* Hf2CrMn (Fm-3m): r2SCAN energy of formation 0.05 eV per atom
* Hg4S3Se (P3m1): SevenNet-l3i5 (machine-learned potential) elastic constant C44 11.25 GPa, Poisson's ratio (Hill average) 0.374, longitudinal speed of sound in a polycrystal 2.972 km/s, transverse speed of sound in a polycrystal 1.332 km/s, elastic Debye temperature 147.3 K
* CaRuO4 (I41/a): PBEsol (remark: not the ground state) density of states within about 0.4 eV of the Fermi level 0.391 states/eV per atom, spin polarisation near the Fermi level 17.70 %, largest spin moment on one atom 0.710 μB
* Fe3Ni5 (R-3m), +0.8% biaxial strain in the (0001) plane: r2SCAN net moment 1.51 μB per atom
* Cu2CdGeS4 (Pmn21), at 12 GPa: vdW-DF volume 18.9 Å³ per atom [measured: Cu2CdGeS4 (Pmn21) at ambient pressure: volume 19.85 Å³/atom (diffraction)]
* AgCuSc2Te4 (Ima2, #46): PET-MAD-S 1.6 (machine-learned potential) bulk modulus 52 GPa
* WTi5Al2 (P-4m2): PET-OMat-S (machine-learned potential) elastic constant C44 28.52 GPa, Poisson's ratio (Hill average) 0.346, longitudinal speed of sound in a polycrystal 5.491 km/s, transverse speed of sound in a polycrystal 2.667 km/s, elastic Debye temperature 351.4 K
* CrKCs2BrCl5 (I4mm, #107): LAK net moment 0.30 μB per atom
* Au2Ag4Pd3Mn2 (C2/m, #12), ferromagnetic (001) planes stacked antiferromagnetically: r2SCAN net moment 0.00 μB per atom
* PuB2C (R-3m, #166), +4.5% equibiaxial strain in (10-10), other strain components zero: PBEsol density of states within about 0.4 eV of the Fermi level 1.428 states/eV per atom, spin polarisation near the Fermi level 82.04 %, largest spin moment on one atom 4.452 μB, energy relative to the unstrained cell 51.80 meV/atom, mean in-plane stress, positive in tension 15.19 GPa
* niobium diselenide (Pa-3, #205): vdW-DF3-opt2 density of states within about 0.4 eV of the Fermi level 1.151 states/eV per atom, energy relative to the trigonal prismatic (2H) structure 430.8 meV/atom
* Hf5Sb4 (P63/mcm, #193): PBEsol elastic constant C33 226.6 GPa, elastic constant C44 51.56 GPa, Poisson's ratio (Hill average) 0.307, longitudinal speed of sound in a polycrystal 4.004 km/s, transverse speed of sound in a polycrystal 2.113 km/s, elastic Debye temperature 254.6 K
* Rb2SrCdAs2 (P-4m2): WC (remark: doubtful: it includes the strain energy of another functional's geometry) energy of formation -0.61 eV per atom
* Zr2BC (Cmcm, #63): MS1 density of states within about 0.2 eV of the Fermi level 0.330 states/eV per atom
* Al2In4P3Sb2As (R3, #146), -0.75% equibiaxial strain in (10-10): HSE06 lattice constant c 20.84 Å, density 4.790 g/cm³, mean distance to the nearest neighbour 2.541 Å, shortest distance from Sb to its first shell of neighbours 2.637 Å, longest distance from Sb to its first shell of neighbours 2.750 Å, strain normal to the (10-10) plane 0.555 %
* ordered In1.5Al0.5O3 (Cmc21, #36): PBEsol (remark: doubtful) static permittivity 15.2
* HgFeO (C2/m, #12), treated as non-magnetic: PBEsol volume 16.1 Å³ per atom
* ordered Hf0.5Ti0.5S0.5SeTe0.5 (Pm, #6), under +2.25% shear between [001] and [010]: rev-vdW-DF2 (remark: doubtful: the cells may differ in a second way, such as a distortion that only some of them made, so their differences needn't come from the stated change) density of states within about 0.2 eV of the Fermi level 0.205 states/eV per atom, energy relative to the unstrained cell 0.911 meV/atom
* TiRu2MoN4 (P-3m1), at 3 GPa: mBEEF volume 9.8 Å³ per atom
* ScSe2 (Pma2, #28), keeping the LaSe2 lattice: HSE06 calculated band gap 0.50 eV
* CoPt4Ge3 (I4/mmm), on the lattice of CoPt4Cu3: r2SCAN density of states within about 0.4 eV of the Fermi level 0.589 states/eV per atom, largest spin moment on one atom 1.818 μB
* AgGa6Sn (P4/mmm): PET-MAD-S 1.6 (machine-learned potential) lowest optical phonon at the zone centre (negative if imaginary) -53.47 cm⁻¹
* Sc3Sb2Te (P-3m1, #164): MACE-MPA-0 (machine-learned potential) elastic constant C44 51.80 GPa, Poisson's ratio (Hill average) 0.241, longitudinal speed of sound in a polycrystal 4.586 km/s, transverse speed of sound in a polycrystal 2.680 km/s, elastic Debye temperature 299.9 K
* Pb4CdSe5 (I4/mmm, #139): rSCAN mean electron mass 0.21 electron masses